CaInBr₆ (space group Fm-3m)
functional: LDA
average DOS within approximately ±0.2 eV of the Fermi level: 0.917 states/eV per atom
Hill shear modulus: 7.04 GPa
VRH-averaged elastic modulus E: 19.47 GPa
stiffness matrix element C11: 70.66 GPa
stiffness matrix element C12: 6.12 GPa
stiffness matrix element C44: 0.52 GPa

HfPd₂Se₆ (space group C2/m)
functional: r2SCAN+rVV10
formation energy: -0.68 eV/atom

dimanganese boride (space group I4/mcm), +1.5% (001) biaxial strain
functional: PBEsol
volume: 8.7 A^3/atom
observed: unstrained Mn2B (I4/mcm): volume 9.29 Å³/atom (diffraction)

Ru3NiAl4 (space group Cmmm), +1.6% uniaxial strain along [001], other dimensions held
functional: MACE-MPA-0 (machine-learned potential)
strain energy: 3.601 meV atom⁻¹
uniaxial tensile stress (negative in compression): 5.279 GPa

Mg₄ZnSeTe₄ (space group R3m)
functional: PBEsol
orientationally averaged effective hole mass (harmonic average): 0.360 m0

CsTlCu₂F₄ (space group I222)
functional: r2SCAN
conduction-band effective mass: 1.25 m0

Zn₂Ni₁₂CuAg (space group Cmmm)
functional: PBEsol
formation energy: 0.00 eV/atom

Na₃SeO₄F (space group I4/mcm)
functional: LDA
formation energy: -1.71 eV/atom

YCoGa₅ (space group P4/mmm)
functional: HSE06
average DOS within approximately ±0.2 eV of the Fermi level: 0.200 states/eV per atom

Al6Sn5 (space group R-3c)
functional: PBEsol
B0: 55 GPa

nickel trialuminide (space group Pmmm), +0.8% (001) biaxial strain
functional: PBEsol
remark: without LO-TO splitting
top zone-centre optical mode: 387 cm^-1

RbSbTe₂ (space group R3m)
functional: PBEsol
calculated band gap: 0.60 eV

PbMg₅S₄Se₂ (space group P3m1)
functional: LDA
remark: doubtful: it includes the strain energy of another functional's geometry
formation energy: -1.23 eV/atom

CrIr₃ (space group P6₃/mmc), uniaxially strained by +2.25% along [0001]
functional: PBEsol
strain energy: 11.67 meV atom⁻¹
uniaxial tensile stress (negative in compression): 12.31 GPa

Ga₂STe₂ (space group Imm2), +0.75% (100) biaxial strain
functional: LDA
conduction-band effective mass: 0.15 m0

La₆GeTe₃S₂ (space group C2/m), uniaxially strained by +2.4% along [010]
functional: HSE12s+SOC
average DOS within approximately ±0.4 eV of the Fermi level: 0.390 states/eV per atom